Computed values

At the DD-r²SCANH with spin-orbit coupling level, ZnAl2Te4 in I-4 shows a calculated bandgap of 2.5 eV.
At the DFT-HSE06 level, GaGdO3 in Pnma shows a calculated bandgap of 5.7 eV.
According to r²SCAN+rVV10, PdScGe in P-62m has a calculated bandgap of 0.0 eV. When it is measured, the band gap is 0 eV (a metal, no gap).
According to r²SCAN+rVV10, MgInAlS4 in P3m1 has a calculated bandgap of 2.0 eV.
According to DD-r²SCANH with spin-orbit coupling, Nb2Ca4O9 in P-3c1 has a calculated bandgap of 6.8 eV.
According to DD-RSH-CAM with spin-orbit coupling, CdSiAsP in I2_12_12_1 has a calculated bandgap of 1.8 eV.
At the an optimally tuned hybrid with spin-orbit coupling level, ZnTe in P63mc shows a calculated bandgap of 2.4 eV. In the lab, ZnTe (F-43m) shows a band gap of 2.26 eV (298 K).
According to DFT-r2SCAN, Ga2La2Si3 in C2/m has a calculated bandgap of 0.0 eV.
At the r²SCANh level, NbScCa2O6 in P2_1/c shows a calculated bandgap of 4.7 eV.
According to HSE06+D3, CuBiO2 in P2_1/m has a calculated bandgap of 1.9 eV.
At the r²SCANh level, Cu2B2Se3S in C2 shows a calculated bandgap of 2.3 eV.
According to DFT-HSE06, TiMg4N4 in Cmcm has a calculated bandgap of 3.1 eV.